crystal  space group  method  atomic volume [A^3/atom]  measured
Bi2Br3LaO6Sn3  Cm  HSE06  20.2  -
KOTl  C2/m  PBEsol  22.8  volume = 23.41 Å³/atom (diffraction)
CsKPtTe2  Imm2  r2SCAN  36.2  -
Pd3Ag2Sn  P2/m  PET-OMat-S (machine-learned potential)  17.0  -
C5HfY4  I4/m  PBEsol  15.0  -
InSbSn  P63mc  PET-MAD-S 1.6 (machine-learned potential)  30.4  -
Cu2PrSi2  I4/mmm  PBEsol  15.9  -
CdMg2Se5Zn2  Imm2  HSE06  25.5  -
Cu2GeHf2Sb2Si  P-4m2  PBEsol  17.7  -
Fe6Pd3PtNi4  P1  EAM (force field)  12.3  -
Fe2GaTi3  P4/mmm  r2SCAN  13.6  -
AuIn4Ti5  P4/mmm  PET-MAD-S 1.6 (machine-learned potential)  18.6  -
CaAgF4  I4/mcm  PBEsol  13.6  -
Hf4Fe4Ir2Rh2AlIn3  Fmm2  N12  15.2  -
La3PuBr12  P-6  PET-OMat-S (machine-learned potential)  31.8  -
In2Se3Y7  C2/m  PBEsol  26.2  -
Cd4HgSeTe4  Imm2  Stillinger-Weber (force field)  32.7  -
AuClCsF2  C2/m  r2SCAN  27.3  -
ZrAlMoN3  I4mm  PBEsol  10.1  -
Br3CsK2  I4/mmm  PBEsol  39.7  -
Rb2ZrBr6  Fm-3m  HSE06  36.1  -
O6PoPtSr  P312  PET-MAD-S 1.6 (machine-learned potential)  15.0  -
TaV4S8  C2/m  r2SCAN  17.9  -
AsLa8NP2S3  C2/m  r2SCAN  27.7  -